Calculated properties

Q: What does PBEsol give for BaMgZn2 (Amm2) (remark: without LO-TO splitting)?
A: The ω_max(Γ) is 203 1/cm.

Q: What does r2SCAN give for BaAuO2 (C2/m) (remark: without LO-TO splitting)?
A: The ω_max(Γ) is 593 1/cm.

Q: What does HSE06 give for ZnInAlS4 (I-4) (-1.5% biaxial strain in the (100) plane)?
A: The calculated E_g (direct) is 3.268 eV, the strain energy is 2.105 meV per atom and the average in-plane normal stress (+ tensile, − compressive) is -1.000 GPa.

In experiments on CaTiO3 (Pnma), the static permittivity is 170 (300 K, low-frequency dielectric measurement).
Q: What does r²SCAN+D3(BJ)-ATM give for CaTiO3 (R-3)?
A: The ε_s is 18.

Q: What does EAM (force field) give for Ta2W3Ti2 (R-3m)?
A: The wavenumber of the lowest-lying optical phonon at the Brillouin zone centre (negative if imaginary) is 112.2 1/cm.

Task: estimate the r2SCAN result for SrCuSi (P4/nmm).
Answer: bulk resistivity at room temperature 26 micro-ohm cm

Measurements on LaPtBi (F-43m) find a = 6.83 Å.
Q: What does r2SCAN give for half-Heusler lanthanum platinum bismuthide?
A: The volumetric mass density is 10.81 g/cc, the mean nearest-neighbour distance is 3.003 Å, the lattice parameter a is 6.935 Å and the avg. NN distance at the La site (4 neighbors) is 3.003 Å.

In the lab, unstrained Na2PdC2 (P-3m1) shows a smallest direct gap of 2.09 eV (powder, diffuse reflectance).
Task: estimate the GLLB-SC result for Na2PdC2 (P-3m1) (-2.4% uniaxial strain parallel to [0001]).
Answer: calculated E_g (direct) 2.280 eV